Compound & Space group & Case & Method & Remark & Result & lab value \\
\hline
TiNbC(11$\bar{2}$0) slab & P3m1 & 6.1 Å film & GGA-PBEsol & - & N(E) within ~0.2 eV of E$_F$ 0.852 states/eV per atom & - \\
Ga2Al3As4Sb & R3m & (11-20) surface, 4.1 Å film & PBE+D3(BJ) & doubtful: it includes the strain energy of another functional's geometry & surface energy 0.68 J/m² & - \\
permingeatite (Cu$_3$SbSe$_4$) & - & - & GGA-PBE & - & formation energy from the elements -0.18 eV per atom & formation enthalpy = -178.6 kJ/mol (powder, 298 K, EMF) \\
Ag$_3$SnP$_7$(010) slab & P2$_1$/m & 11.0 Å film & r2SCAN+D3(BJ) & doubtful: it includes the strain energy of another functional's geometry & surface energy 1.15 J/m² & - \\
Hf$_3$SnSe$_8$ & P$\bar{3}$m1 & - & r2SCAN meta-GGA & - & N(E) within ~0.4 eV of E$_F$ 0.124 states/eV per atom & - \\
FeCo2Ni & I-4m2 & (100) surface, 5.2 Å film & WC & - & work function 4.40 eV & - \\
SrCa3 & Pm-3m & - & GGA-PBE & - & volume 45.2 Å³ per atom & - \\
Ni2GeSi & Pmc21 & (010) surface, 11.5 Å film & GGA-PBE & - & surface energy 1.92 J/m² & - \\